With PBEsol, we obtain for Ca2BiNbO6 (R-3) a calculated band-gap energy of 2.04 eV. With HISS, we obtain for Ca2Li2SeTeF2 (P4mm) a Debye temperature from elastic wave velocities of 344.0 K. Calculations on BaGeS2 (Pm) with r2SCAN yield a density ρ of 4.301 g cm⁻³, an average nearest-neighbour interatomic distance of 2.543 Å, an a-axis length of 4.453 Å, a unit-cell edge length b of 4.165 Å, a unit cell dimension c of 5.952 Å and a lattice angle β of the conventional cell of 106.6 °. Calculations on Ba3As3P3N8O6 (P1) with SevenNet-0 (machine-learned potential) yield a B0 of 67 GPa. With PBEsol, we obtain for Ti2S (P6_3/mmc) a lowest zone-center optical phonon frequency (negative if imaginary) of 111.3 cm^-1. Calculations on CaLa2YRu (P4/mmm) (at the lattice parameters of SrLa2YRu) with r2SCAN yield a calculated band-gap energy of 0.00 eV. Measurements on Au (Fm-3m) find a volume of 16.88 Å³/atom (293 K, diffraction). With EAM (force field), we obtain for Au (Im-3m) a cell volume per atom of 16.7 Å3/atom. Calculations on Ir5Rh3 (P4/mmm) with LDA yield a density of states within about 0.2 eV of the Fermi energy of 1.017 states/eV per atom. With r2SCAN, we obtain for RbNa2SbO4 (I-42m) a static εr of 6.2. Calculations on BaAu2SiTe3Se (P1) (+1.6% [100] uniaxial strain, lateral dimensions fixed) with HSE06 yield a calculated band-gap energy of 1.48 eV. With r2SCAN, we obtain for KCoSe2 (R3m) a cell volume per atom of 21.3 Å3/atom. Calculations on KLaTl2I6 (R3) with PBEsol yield a cell volume per atom of 46.7 Å3/atom. With r²SCAN+rVV10, we obtain for Ba2Co3IrCu2 (Pm) a magnetization M of 0.56 Bohr magnetons per atom. With HSE06, we obtain for Cd3HgS2Se2 (R3m) (remark: without LO-TO splitting) a maximum zone-center phonon frequency (no LO-TO splitting) of 283 cm^-1. With HSE06, we obtain for In7P2As3Sb2 (R3m) (uniaxial [1-100] strain of -2.25%) a strain energy per atom of 3.902 meV atom⁻¹ and a σ_uniaxial (tensile > 0) of -1.767 GPa. With r2SCAN, we obtain for TiNb2Ni2Ru (I4/mmm) a formation energy per atom of -0.29 eV per atom.